{"compound": "tetragonal AlFeLa₂O₆", "space_group": "P4/mmm", "method": "PET-OMat-S (machine-learned potential)", "remark": "without LO-TO splitting", "highest Γ-point phonon frequency [cm-1]": 680}
{"compound": "ZnTe", "space_group": "P6422", "system": "+2.25% biaxial strain in the (0001) plane", "method": "bond-order (force field)", "remark": "doubtful: it relaxed to a cell whose proportions differ from the given one's by over 8%", "V/N [A^3/atom]": 25.2, "measured": "unstrained ZnTe (F-43m): volume 28.22 Å³/atom (diffraction)"}
{"compound": "rhombohedral indium monoselenide", "space_group": "R3m", "method": "MACE-MPA-0+D3(BJ) (machine-learned potential)", "V/N [A^3/atom]": 30.2}
{"compound": "tetragonal Pb₃STe₂", "space_group": "I4/mmm", "system": "-0.8% isotropic strain within the (001) plane", "method": "GGA-PBE", "V/N [A^3/atom]": 32.3}
{"compound": "R8 Ge", "space_group": "R-3", "method": "PET-MAD-S 1.6 (machine-learned potential)", "bulk elastic modulus [GPa]": 59, "measured": "Ge (diamond, Fd-3m): bulk modulus 77.2 GPa (298 K)"}
{"compound": "SnGeO2", "space_group": "Cmc21", "method": "rev-vdW-DF2", "computed E_g (direct) [eV]": 2.151}
{"compound": "monoclinic Hf₃NbO₈", "space_group": "P2/m", "method": "GGA-PBE", "enthalpy of formation [eV/atom]": -3.26}
{"compound": "orthorhombic In₃P₂Sb", "space_group": "Imm2", "method": "MACE-MPA-0 (machine-learned potential)", "Debye temperature from elastic constants [K]": 229.2}
{"compound": "cubic perovskite NbSrO₃", "method": "r²SCAN", "enthalpy of formation [eV/atom]": -3.09}
{"compound": "TaWS2Se2", "system": "sheet, -0.8% uniaxial strain in its plane, at right angles to a shortest lattice vector", "method": "GGA-PBEsol", "lattice parameter a [Å]": 3.301, "lattice parameter b [Å]": 5.658, "average distance from each atom to its closest neighbor [Å]": 2.451, "geometric thickness (center to center of the outermost atoms) [Å]": 3.442, "minimum first-shell distance around W [Å]": 2.391, "d_max from W to its first coordination shell [Å]": 2.545}
{"compound": "tetragonal InAuCoZr", "space_group": "P4mm", "method": "GGA-PBEsol", "remark": "doubtful: it includes the strain energy of another functional's geometry", "enthalpy of formation [eV/atom]": -0.28}
{"compound": "orthorhombic In₃Na₃P₂", "space_group": "Pmmm", "system": "constrained to the Na₃Li₃P₂ lattice", "method": "GGA-PBEsol", "average distance from each atom to its closest neighbor [Å]": 2.637, "first-shell ⟨d⟩ at the In site [Å]": 2.742}
{"compound": "BiAgCl₄", "system": "two-dimensional structure, +4% uniaxial strain along the shortest lattice vector, other dimensions fixed", "method": "PET-OMat-S (machine-learned potential)", "strain energy [meV per atom]": 6.335, "in-plane uniaxial stress (+ tensile, − compressive) [N/m]": 0.977}
{"compound": "Ga3AlN4", "space_group": "P-43m", "system": "+1.6% biaxial strain in the (001) plane, other dimensions held", "method": "GGA-PBEsol", "remark": "without LO-TO splitting", "highest Γ-point phonon frequency [cm-1]": 667}
{"compound": "cubic strontium hafnate", "space_group": "Pm3̄m", "system": "pressurized to 4.5 GPa", "method": "GGA-PBEsol", "computed E_g (direct) [eV]": 4.015, "measured": "SrHfO3 (Pnma): band gap 6.1 eV (film, spectroscopic ellipsometry)"}
{"compound": "tetragonal Cu₂BaO₂", "space_group": "I4₁/amd", "system": "under biaxial strain of -4.5% in the (100) plane, other dimensions fixed", "method": "r²SCAN", "average distance from each atom to its closest neighbor [Å]": 1.929, "minimum first-shell distance around Ba [Å]": 2.450, "d_max from Ba to its first coordination shell [Å]": 2.863}
{"compound": "trigonal Fe₈NbHf₃", "space_group": "P3m1", "system": "uniaxial strain ε = -0.8% along [0001]", "method": "GGA-PBE", "lattice parameter a [Å]": 4.916, "c [Å]": 7.919, "mass per unit volume [g/cm3]": 10.77, "average distance from each atom to its closest neighbor [Å]": 2.567, "minimum first-shell distance around Hf [Å]": 2.806, "d_max from Hf to its first coordination shell [Å]": 3.012}
{"compound": "orthorhombic ordered Ge₀.₃₇₅Si₀.₆₂₅", "space_group": "Pmm2", "system": "+3% isotropic strain within the (001) plane", "method": "Tersoff (force field)", "remark": "without LO-TO splitting", "highest Γ-point phonon frequency [cm-1]": 498}
{"compound": "trigonal calcium zirconium oxide", "space_group": "P3m1", "system": "-1% isotropic strain within the (0001) plane", "method": "GW (G0W0 from PBE)", "computed E_g [eV]": 5.35}
{"compound": "tetragonal TaFeLaKO₆", "space_group": "P4mm", "method": "MACE-MPA-0 (machine-learned potential)", "remark": "not the ground state", "lowest zone-center optical phonon frequency (negative if imaginary) [cm-1]": 28.19}
{"compound": "β-strontium disilicide", "method": "r²SCAN", "density of electronic states g(E) within roughly 0.2 eV on either side of the Fermi level [states/eV per atom]": 0.284}
{"compound": "monoclinic W₅HfN₆", "space_group": "C2/m", "method": "GGA-PBEsol", "average distance from the Hf site to its 6 nearest neighbors [Å]": 2.215}
{"compound": "Au", "space_group": "Fm-3m", "method": "GGA-PBE", "C44 [GPa]": 27.89, "measured": "C44 43.6 GPa (single crystal, 298 K)"}
{"compound": "monoclinic AlIn₆PAs₆", "space_group": "Cm", "system": "-1% isotropic strain within the (010) plane", "method": "r²SCAN", "d_max from As to its first coordination shell [Å]": 2.634, "out-of-plane strain ε_⊥ for the (010) orientation [%]": 0.691}